We ran DFT-PBEsol on HgMg₅S₄Te₂ [No. 156] and found that its cell volume per atom is 26.3 Å^3/atom.
We ran DFT-r2SCAN on In2GaSb3 [C2/m] (Immm order) and found that its cell volume per atom is 26.7 Å^3/atom.
When Mg₃In₂Pb₃ intermetallic [No. 71] is calculated with DFT-r2SCAN, the cell volume per atom is 25.7 Å^3/atom.
When the sodium lutetium chloride Na₃LuCl₆ [No. 146] is calculated with PBEsol+SOC, the cell volume per atom is 25.3 Å^3/atom.
We ran DFT-PBEsol on vacancy-ordered double perovskite Cs₂TeCl₆ and found that its cell volume per atom is 31.5 Å^3/atom. Experimentally, it has a volume of 31.65 Å³/atom (diffraction).
We ran r2SCAN+D3(BJ) on InGeTe3 [R-3] (-4.5% biaxial strain in the (0001) plane) and found that its cell volume per atom is 29.8 Å^3/atom.
When VSn [P213] is calculated with DFT-r2SCAN, the cell volume per atom is 17.7 Å^3/atom.
We ran DFT-r2SCAN on the iron aluminum germanide Fe₃AlGe₂ [No. 191] (collinear AFM, moments changing sign from one (0001) plane to the next) and found that its cell volume per atom is 14.6 Å^3/atom.
When PbBa₂GeO₆ [No. 123] is calculated with SevenNet-l3i5 (machine-learned potential), the cell volume per atom is 14.7 Å^3/atom.
We ran PET-OMAD-S+D3(BJ) (machine-learned potential) on Ge₂H₄O₂SSe [No. 7] (at 4 GPa) and found that its cell volume per atom is 11.7 Å^3/atom.
When Zr₂MnRh intermetallic [No. 65] is calculated with DFT-r2SCAN, the cell volume per atom is 16.8 Å^3/atom.
We ran DFT-PBEsol on the nickel oxide Ni₃O₈ [No. 148] and found that its cell volume per atom is 9.0 Å^3/atom.
When Pb₅S₂SeTe₂ [No. 107] (at 2 GPa) is calculated with DFT-r2SCAN, the cell volume per atom is 29.8 Å^3/atom.
We ran EAM (force field) on CoPt₂Ni₉ intermetallic [No. 123] (uniaxial strain ε = -0.8% along [100]) and found that its cell volume per atom is 11.2 Å^3/atom.
When the chromium iron sulfide CrFe₃S₆ [No. 148] is calculated with DFT-PBEsol, the cell volume per atom is 14.0 Å^3/atom.
We ran DFT-r2SCAN on Ta₂Co₃Cu intermetallic [No. 166] and found that its cell volume per atom is 12.6 Å^3/atom.
When orthorhombic CaZrO3 [Pnma] (at 4 GPa) is calculated with rigid-ion Morse (force field), the cell volume per atom is 12.6 Å^3/atom. In the lab, CaZrO3 (Pnma) at ambient pressure shows a volume of 12.87 Å³/atom (diffraction).
We ran DFT-r2SCAN on PbSn2HgS4 [P2/m] and found that its cell volume per atom is 24.1 Å^3/atom.
When Ga2GeSe5 [Cmcm] is calculated with DFT-PBEsol, the cell volume per atom is 26.4 Å^3/atom.
When TaW₆Mo intermetallic [No. 123] is calculated with DFT-PBEsol, the cell volume per atom is 15.8 Å^3/atom.
When HfVCo2B6 [C2/m] is calculated with DFT-PBEsol, the cell volume per atom is 8.3 Å^3/atom.
When RuFeCoGa intermetallic [No. 111] is calculated with DFT-PBEsol, the cell volume per atom is 12.2 Å^3/atom.
When GaB3N4 [Imm2] is calculated with rev-vdW-DF2, the cell volume per atom is 10.5 Å^3/atom.
When the strontium gallium niobium oxide Sr₂GaNbO₆ [No. 87] is calculated with DFT-PBEsol, the cell volume per atom is 12.2 Å^3/atom.